DFT results

TlSn2Cl5 (No. 140)
functional: r²SCAN+rVV10
magnetic moment: 0.0 μB/atom

LaNi4B (No. 191), H interstitial
functional: r²SCAN
binding energy of one added H atom: 0.33 eV
volume that one added H atom takes up: 2.7 Å³
change of the cell's net moment with one H atom added: 0.00 μB

K2Si4O9 (No. 147)
functional: r²SCAN+rVV10
formation energy: -2.9 eV/atom
experimental value: K2Si4O9 (β): formation enthalpy = -4330.4 kJ/mol (298 K)

thortveitite-type In2Ge2O7 (C2/m)
functional: r²SCAN
formation energy: -1.8 eV/atom

ThCr2Si2-type YIr2Si2
functional: r²SCAN
magnetic moment: 0.0 μB/atom

HfZrGe2 (Pmn21)
functional: r²SCAN
calculated band gap: 0.0 eV

Pt5Cu3Zn2 (No. 166)
functional: r²SCAN
magnetic moment: 0.0 μB/atom

Dy5Pd2Bi (No. 140)
functional: r²SCAN
formation energy: -0.8 eV/atom

BaY2NiO5 (P4/mbm), no spin
functional: r²SCAN
density: 6.38 g/cm³
cohesive energy: 6.30 eV/atom

fluorite-type LuH2 (Fm-3m)
functional: PBE
volume: 11 Å³/atom
experimental value: volume = 10.62 Å³/atom (diffraction)

YInF6 (No. 11)
functional: r²SCAN+rVV10
remark: or more
hole mass in the heaviest direction: 50 mₑ

rock-salt VC (No. 225)
functional: r²SCAN+rVV10
volume: 9 Å³/atom
experimental value: volume = 9.14 Å³/atom (diffraction)